Computed values

- CdSe (space group Fm-3m): PBEsol atomic volume 22.2 A^3/atom; vs experiment: CdSe (P63mc): volume = 28.05 Å³/atom (diffraction)
- Ti4CrAlN2 (space group P-6m2), +1% uniaxial strain along [0001]: PBEsol atomic volume 12.6 A^3/atom
- ordered W0.5Mo0.5O3 (space group P4mm): revTPSS atomic volume 14.4 A^3/atom
- AlBN2 (space group P3m1): rev-vdW-DF2 atomic volume 7.8 A^3/atom
- TaWCN (space group Pmm2), +1% biaxial strain parallel to (001): PBEsol atomic volume 10.7 A^3/atom
- ordered Si3.5Ge1.5C2 (space group Imm2), -1.2% biaxial strain parallel to (001): PBEsol atomic volume 13.6 A^3/atom
- Ba2Sb2O5 (space group P2_1/c): SevenNet-l3i5 (machine-learned potential) atomic volume 19.0 A^3/atom
- Co4Cu3Al7 (space group P3m1), -1.6% axial strain in the [11-20] direction: PBE atomic volume 13.1 A^3/atom
- ordered HgSe0.25Te0.75 (space group R3m), +0.5% axial strain in the [0001] direction: PBE atomic volume 35.5 A^3/atom
- Ti2CN (space group R-3m), under 10 GPa: r²SCAN+rVV10 atomic volume 9.4 A^3/atom
- Ti2PtAg (space group P4/mmm): RPBE atomic volume 16.8 A^3/atom
- NaYAsBr (space group R3m), +1% biaxial strain in the (0001) plane: PET-OMAD-S (machine-learned potential) atomic volume 26.8 A^3/atom
- cubic zirconium nitride, -0.75% axial strain in the [001] direction: MACE-MPA-0 (machine-learned potential) atomic volume 12.2 A^3/atom; vs experiment: unstrained ZrN (Fm-3m): volume = 11.99 Å³/atom (diffraction)
- pyrite cobalt disulfide: r2SCAN atomic volume 14.0 A^3/atom; vs experiment: volume = 14.16 Å³/atom (295 K, diffraction)
- Sc2ZrAs2Se2 (space group Pmmm), +4.5% biaxial strain parallel to (010): PET-OMat-S (machine-learned potential) atomic volume 24.6 A^3/atom
- Al2Se3 (space group P-3m1), +0.8% uniaxial strain along [1-100]: PBE+D3(BJ) atomic volume 21.4 A^3/atom; vs experiment: unstrained Al2Se3 (Cc): volume = 24.63 Å³/atom (diffraction)
- Ge2GaSb3Se8 (space group C222): PBEsol atomic volume 24.3 A^3/atom
- ordered Ge0.5Si0.5O2 (space group Pmn2_1): PBE atomic volume 8.9 A^3/atom
- cubic SrZrO3 (space group Pm-3m): LDA atomic volume 13.7 A^3/atom; vs experiment: SrZrO3 (Pnma): volume = 13.79 Å³/atom (diffraction)
- Cs3ZnCl5 (space group I4/mcm), +1.5% axial strain in the [110] direction: PBEsol atomic volume 33.5 A^3/atom; vs experiment: unstrained Cs3ZnCl5 (I4/mcm): volume = 34.39 Å³/atom (292 K, diffraction)
- ZrTa4C5 (space group C2/m): r2SCAN atomic volume 11.4 A^3/atom
- Al3As2Sb (space group I-4m2), +1% biaxial strain parallel to (001): r2SCAN atomic volume 25.2 A^3/atom
- MnFe2 (space group C2/m), -1.2% axial strain in the [001] direction: PBEsol atomic volume 10.4 A^3/atom
- SrCu2O2 (space group I4_1/amd), +1% biaxial strain parallel to (001): LDA atomic volume 14.0 A^3/atom